PBE predicts that a neutral Se-on-Te antisite (next to 1 Ti and 2 Zr) in a sheet of ZrTiSe2Te2 (36-atom cell) (remark: doubtful) has a work function φ of 4.98 eV. PBE predicts that the (11-20) facet of AlBN2 (space group P3m1) (8.6 Å thick layer) has a valence band maximum below the vacuum level of 5.13 eV. LDA gives a sheet of InS (indium sulfide) (space group P-6m2) (number of layers: 3) a conduction band minimum below the vacuum level of 4.96 eV. r2SCAN predicts that Ag (space group Fm-3m) has a bulk modulus B0 of 104 GPa. Experiment gives it a bulk modulus of 103.6 GPa (single crystal, from (C11+2C12)/3, ultrasonic). PET-MAD-S 1.6 (machine-learned potential) gives the (100) surface of CuGaS2 (space group Pmn21) (5.7 Å film) a surface energy σ of 0.45 J/m2. MACE-MPA-0 (machine-learned potential) predicts that Al6GaBAs8 (space group P3m1) has an average volume per atom of 22.5 Å^3/atom. PBEsol predicts that the (0001) facet of SnO2 (tin oxide) (space group P3121) (10.4 Å thick layer) has a surface energy σ of 0.60 J/m2. LDA gives a neutral boron vacancy (V(B)) in calcite-type GaBO3 (40-atom host supercell) a total spin moment per cell of 3 μB and a largest single-site spin moment (m_max) of 0.838 μB. PW91 gives the (010) facet of ordered In0.5Ga0.5N (space group Cm) (6.7 Å thick layer) a conduction band minimum below the vacuum level of 4.45 eV. PBEsol gives B2AsN (space group P-4m2) a Debye temperature (elastic) of 929.4 K. PBEsol gives substitutional gallium on the silicon site (Ga(Si)) (site 1 of 4) in Ge2Si2C (space group R3m) (x_Ga = 8.33%) a density of states within about 0.4 eV of the Fermi energy of 0.179 states/eV per atom. PBE gives the (11-20) surface of NiPd (space group R-3m) (6.7 Å film) a density of states within about 0.2 eV of the Fermi energy of 1.639 states/eV per atom, a spin polarisation near the Fermi level of -77.81 % and a largest single-site spin moment (m_max) of 0.877 μB. PBE gives zincblende MgS an average electronic part of the relative permittivity of 4.023, a directionally averaged long-wavelength refractive index of 2.006 and a Δn (ne − no) of 0.000. In the lab, MgS (B1, Fm-3m) shows a refractive index of 2.271 (at 589 nm). In the lab, MgS (rock-salt, Fm-3m) shows an electronic permittivity of 5.11. PBEsol predicts that a (001) film of MnSe (manganese selenide) (~10 Å thick, outermost Mn replaced by Fe) has a net spin moment of 1.75 μB per atom. PET-MAD-S 1.6 (machine-learned potential) gives the (11-20) facet of MgGeN2 (space group P3m1) (11.2 Å thick layer) a surface energy σ of 1.24 J/m2. optB88-vdW predicts that a sheet of orthorhombic SiP (space group Cmc21) (1 layer thick) has a theoretical band gap of 1.99 eV. Experiment gives bulk SiP (Cmc21) a band gap of 1.71 eV. PBEsol predicts that a (111) film of Ag2O (about 11 Å thick, with S for the outermost O) has a mean nearest-neighbour (NN) spacing of 2.082 Å, a height difference Δz between the highest and lowest atoms of 10.72 Å and a minimum distance d_min from a substitution site to any atom in the rest of the slab of 2.298 Å. SevenNet-l3i5 (machine-learned potential) predicts that a neutral interstitial lithium atom (Li(i)) in zincblende GaAs (32-site supercell, μ_Ga at the Ga-rich limit) has a formation energy E_f of -0.32 eV. r2SCAN gives the (100) facet of Co3Ni2Si10 (cobalt nickel silicide) (space group C2/m) (10.8 Å thick layer) a work function φ of 5.03 eV. HSE06 gives In2GaN3 (indium gallium nitride) (space group P3m1) a theoretical E_gap (HOMO-LUMO) of 0.954 eV. PBE gives a neutral N vacancy (next to 3 Al and 3 Sc) in Sc3GaAl4N8 (space group R-3m) (32-atom cell) a theoretical largest gap near EF of 0.760 eV and a theoretical E_gap (HOMO-LUMO) of 0.000 eV. RPBE gives the (110) facet of zincblende Si0.5Sn0.5 (4.3 Å slab, dangling bonds saturated with H) a valence band maximum below the vacuum level of 4.88 eV. PBEsol gives orthorhombic MgSiN2 (space group Pna21) a cell parameter a of 5.276 Å, a length of lattice vector b of 6.472 Å, a lattice constant c of 4.994 Å, a calculated density of 3.132 g/cc, a mean nearest-neighbour (NN) spacing of 1.827 Å and an average distance between Mg and its 4 nearest neighbours of 2.093 Å. Experiment gives it a = 5.272, b = 6.473, c = 4.986 Å (300 K, time-of-flight neutron powder diffraction, on the paper's own axes) and a density of 3.12 g/cm³ (X-ray density, X-ray powder diffraction). PBEsol predicts that a neutral tantalum vacancy (V(Ta)) (site 2 of 2) in HfTa4C5 (hafnium tantalum carbide) (space group C2/m) (30-atom host supercell) has a mean outward relaxation of the nearest neighbours around the defect of 0.066 Å and a largest atomic shift in the host crystal of 0.113 Å. r2SCAN gives the (11-20) facet of In3P2As (space group P3m1) (6.2 Å thick layer) a conduction band minimum below the vacuum level of 4.46 eV. EAM (force field) predicts that intermetallic Mo2Co (space group I4/mcm) has a bulk modulus B0 of 252 GPa. LAK predicts that Sc2GeSiO7 (space group Cm) (remark: doubtful: it includes the strain energy of another functional's geometry) has a formation enthalpy of -3.15 eV/atom. SCAN gives the (010) surface of In3GaN4 (space group Cm) (5.2 Å film) (remark: doubtful: it includes the strain energy of another functional's geometry) a surface energy σ of 1.59 J/m2. PBE gives SnPb2CdZnSe5 (space group Cm) a formation enthalpy of -0.47 eV/atom. PBEsol predicts that Y3InAl4O12 (yttrium indium aluminum oxide) (space group R3) has an electron effective mass of 0.43 m_0. MACE-MPA-0 (machine-learned potential) predicts that Li4AlGa3O8 (space group C2) has a polycrystalline shear wave velocity of 3.596 km/s and a Debye temperature (elastic) of 527.9 K. revPBE predicts that Nb2VTiN4 (niobium vanadium titanium nitride) (space group P-3m1) has a density of states within about 0.4 eV of the Fermi energy of 0.535 states/eV per atom.